DFT results

We ran BLYP on ordered Ba0.5Ca0.5SnO3 (P4/mmm, #123) and found that its volume is 14.9 A^3/atom.
We ran PET-OMat-S (machine-learned potential) on HfSi4C5 (R3m) and found that its volume is 11.6 A^3/atom.
We ran GGA-PBEsol on TiTaSiGe (Pmmm, #47) and found that its volume is 15.4 A^3/atom.
When MnS (P6_3/mmc, #194) (pressurized to 20 GPa) is calculated with MACE-MPA-0 (machine-learned potential) (remark: doubtful: it relaxed to a cell whose proportions differ from the given one's by over 8%), the volume is 11.7 A^3/atom. As measured, MnS (F-43m) at ambient pressure has a volume of 21.95 Å³/atom (diffraction).
When GdAlO3 perovskite (Pnma, #62) is calculated with PBE+U, the volume is 10.7 A^3/atom. Measurements on it find a volume of 10.38 Å³/atom (295 K, diffraction).
We ran SevenNet-0 (machine-learned potential) on ordered Sc0.75Ga0.25N (P4/mmm, #123) and found that its volume is 11.0 A^3/atom.
We ran GGA-PBE on Cd5ZnSSe5 (Pm) (+1.2% uniaxial strain along [010]) and found that its volume is 28.2 A^3/atom.
When CdSnO2 (P4/nmm, #129) (pressurized to 1 GPa) is calculated with rVV10, the volume is 16.6 A^3/atom.